First-principles data

Within r2SCAN+U, Sr2NiRhO6 (C2/m) is found to have a net spin moment of 0.1 μ_B/atom.
orthorhombic sodium perchlorate was studied in vdW-DF-cx, where its enthalpy of formation equals -0.6 eV/atom. As measured, it has a formation enthalpy of -92.18 kcal/mol, or -0.6662 eV/atom (orthorhombic, 298 K).
Within HSE06, KSiB₃ (R-3m, #166) is found to have a computed band gap of 3.2 eV.
Within G0W0 with spin-orbit coupling, LaBi₂O₄I (P4mm, #99) is found to have a computed band gap of 2.2 eV.
Within r2SCAN+U, RbSm₂NiO₅ (Pnma, #62) is found to have a D_calc of 6.78 g/cm3.
Within PBE, NbVRuAl (F-43m, #216) is found to have a maximum magnetic moment on an individual atom of 2.07 μB, a J_s of 0.55 T, an unsigned degree of spin polarisation at E_F of 16 % and an energy advantage of parallel spin alignment over the best alternative arrangement of 27 meV per magnetic atom.
Within r2SCAN, KScW₂O₈ (potassium scandium tungstate) (P-3m1, #164) is found to have a D_calc of 4.60 g/cm3, a signed distance to the hull of all other phases (positive above) of 26 meV atom⁻¹ and an E_coh of 6.32 eV/atom.
Within r2SCAN+U+rVV10, orthorhombic cobalt hydroxide fluoride is found to have an atomic volume of 9 Å^3/atom.
Eu(PF₆)Cl (R3m, #160) was studied in r2SCAN+rVV10 (remark: the magnetic order is undecided), where its net spin moment equals 0.8 μ_B/atom.
Within vdW-DF3-opt2, Dy₂SeSCl₂ (Pmm2, #25) (remark: 4f levels left out) is found to have a computed direct band gap of 2.45 eV.
Within G0W0 with spin-orbit coupling, Cs₂LiAlI₆ (Fm-3m, #225) is found to have a computed band gap of 2.7 eV.
Within r2SCAN, Mn2RhP2 (P-4m2) is found to have a D_calc of 6.42 g/cm3, an E_coh of 4.36 eV/atom and a DOS at the Fermi level of 0.674 per eV per atom.
Within r2SCAN, MnGa₂Se₄ (manganese gallium selenide) (I-42m, #121) is found to have an enthalpy of formation of -0.8 eV/atom.
CaPdSb (P63/mmc) was studied in r2SCAN, where its modulus of rigidity equals 22 GPa and its modulus of elasticity in tension equals 58 GPa.
Within HSE06, hexagonal YAlO3 (P63/mmc) is found to have a computed band gap of 5.3 eV.
Mn2Ni4AlSi (P4/mmm) was studied in r2SCAN, where its enthalpy of formation equals -0.5 eV/atom.
Within PBE, rocksalt sodium chloride (Fm-3m, #225) is found to have an atomic volume of 23 Å^3/atom. Experimentally, it has a volume of 21.99 Å³/atom (293 K, diffraction).
Within r2SCAN, Sc2NiIr (Fm-3m) is found to have a D_calc of 8.75 g/cm3, a signed distance to the hull of all other phases (positive above) of -13 meV atom⁻¹, an E_coh of 5.78 eV/atom and a DOS at the Fermi level of 0.54 per eV per atom.
Within an optimally tuned hybrid (PBE-based), scheelite-type sodium bismuth tungstate (I-4, #82) is found to have a tuned short-range Fock exchange fraction α of 22.7 % and a spread of the Wannier function used for tuning of 1.11 Å².
Within r2SCAN, tetragonal trirutile CrTa₂O₆ is found to have a maximum magnetic moment on an individual atom of 2.52 μB, a J_s of 0.00 T and an unsigned degree of spin polarisation at E_F of 0.0 %.
Ba2NiUO6 (Fm-3m) was studied in r2SCAN (remark: the magnetic order is undecided), where its maximum magnetic moment on an individual atom equals 1.62 μB, its J_s equals 0.00 T and its energy advantage of parallel spin alignment over the best alternative arrangement equals -0.3 meV per magnetic atom.
KSi2O2F5 (C2) was studied in PBE, where its D_calc equals 2.16 g/cm3, its signed distance to the hull of all other phases (positive above) equals 28 meV atom⁻¹ and its E_coh equals 5.21 eV/atom.
BiCrO3 (Fd-3m) was studied in r2SCAN+U, where its maximum magnetic moment on an individual atom equals 2.04 μB, its J_s equals 0.42 T, its unsigned degree of spin polarisation at E_F equals 81 % and its energy advantage of parallel spin alignment over the best alternative arrangement equals 105 meV per magnetic atom. In experiments on BiCrO3 (C2/c), the saturation moment per atom is 0.01 μB (in a saturating field, approximate weak net moment of antiferromagnet, below 120 K). In experiments on BiCrO3 (monoclinic distorted perovskite, C2/c), the ordered moment is 2.55 μB (powder, for Cr, neutron diffraction).
Within PBE, Ca₂La₂S₅ (C2/m, #12) is found to have an atomic volume of 28 Å^3/atom.